Task: estimate the r²SCAN result for B1-molybdenum mononitride.
Answer: density of states within about 0.2 eV of the Fermi energy 0.847 states/eV per atom, mean Fermi velocity ⟨vF⟩ 5.955 10⁵ m/s and relative energy vs. the P63/mmc polymorph 420.8 meV/atom

Q: What does GGA-PBEsol give for MgSnZnSe3 (P3m1, #156) (lattice fixed to that of CdSnZnSe3)?
A: The density of states within about 0.2 eV of the Fermi energy is 0.058 states/eV per atom.

Experiment gives unstrained Ni (Fm-3m) an ordered moment of 0.62 μB (for Ni, neutron scattering).
Task: estimate the r²SCAN result for hcp nickel (P6_3/mmc, #194) (shear strain of +0.75% between the [0001] and [1-100] directions).
Answer: density of states within about 0.2 eV of the Fermi energy 1.513 states/eV per atom, mean Fermi velocity ⟨vF⟩ 2.730 10⁵ m/s, degree of spin polarisation around EF -80.66 %, largest local magnetic moment (spin contribution) 0.721 μB, energy relative to the unstrained structure 0.104 meV/atom and σ_shear 0.437 GPa

Task: estimate the MN12-SX result for VPt (P4/mmm).
Answer: density of states within about 0.2 eV of the Fermi energy 0.392 states/eV per atom and mean Fermi velocity ⟨vF⟩ 7.833 10⁵ m/s